DFT-LDA predicts that SrPt2Zn3 intermetallic (P6/mmm, hexagonal) has a density of states within about 0.2 eV of the Fermi energy of 0.351 states/eV per atom.
HSE06 hybrid DFT gives ScZrNi2 (Amm2) (remark: doubtful: it includes the strain energy of another functional's geometry) an enthalpy of formation of -0.47 eV per atom.
PET-OMAD-S (machine-learned potential) gives zinc sulphide (R3m, rhombohedral) ((0001) plane strained biaxially by +4.5%) a mean atomic volume of 20.5 Å^3/atom. In experiments on unstrained ZnS (8-layer polytype, P63mc), the volume is 19.71 Å³/atom (diffraction).
GGA-PBEsol predicts that K2SCl4I2 (I4/m, tetragonal) has an enthalpy of formation of -0.97 eV per atom.